PET-MAD-S 1.6 (machine-learned potential) run on SnGeSi4 (space group Imm2) finished: volume = 22.8 Å³ per atom
PET-MAD-S 1.6 (machine-learned potential) run on InGaAlP3 (space group Imm2) finished: formation energy = -0.52 eV per atom
PW91 run on hcp copper, under biaxial strain of +0.75% in the (10-10) plane finished: density of states within about 0.2 eV of the Fermi level = 0.321 states/eV per atom, mean Fermi velocity = 9.815 10⁵ m/s
r²SCAN run on Sn2Ge2SSe3 (space group Pm) finished: electron effective mass = 0.38 electron masses
PBEsol run on Mo2IrCu (space group Pmm2), pressure: 8 GPa finished: density of states at the Fermi level = 0.662 states/eV per atom, mean Fermi velocity = 4.136 10⁵ m/s
PBEsol run on GeSiCSn (space group Pmn21), ε_[100] = +1.5%, uniaxial finished: density of states within about 0.2 eV of the Fermi level = 0.278 states/eV per atom, uniaxial stress, positive in tension = 2.281 GPa
r²SCAN run on cadmium sulfide (space group P-6m2) (remark: doubtful) finished: density of states within about 0.4 eV of the Fermi level = 0.104 states/eV per atom
TPSS run on SiPH6F, nanosheet finished: electron effective mass = 1.21 electron masses
optB88-vdW run on rh-indium oxide finished: volume = 13.1 Å³ per atom; vs expt.: volume 12.61 Å³/atom (diffraction)
MACE-MPA-0 (machine-learned potential) run on Ta2NbC3 (space group Immm) finished: formation energy = -0.61 eV per atom
LDA run on Au5PdSn2 (space group Pmm2) finished: lowest optical phonon at the zone centre (negative if imaginary) = 34.22 cm⁻¹
PBE run on ordered Nb0.5Ta0.5Al3 (space group C2/m), under biaxial strain of -1% in the (001) plane finished: volume = 15.8 Å³ per atom
PET-OMat-S (machine-learned potential) run on Ru3SiGe4 (space group P3m1), under biaxial strain of -2.25% in the (0001) plane, other dimensions fixed finished: energy relative to the unstrained cell = 13.80 meV/atom, mean in-plane stress, positive in tension = -5.659 GPa
PBE run on ferroelectric lithium tantalate, ε_[11-20] = -0.75%, uniaxial finished: mean transverse strain = 0.153 %
SevenNet-0 (machine-learned potential) run on LaLuCO (space group R3m), ε_[0001] = -3%, uniaxial finished: volume = 16.4 Å³ per atom
PBEsol run on Au6InSn (space group P4/mmm) finished: lowest optical phonon at the zone centre (negative if imaginary) = 45.71 cm⁻¹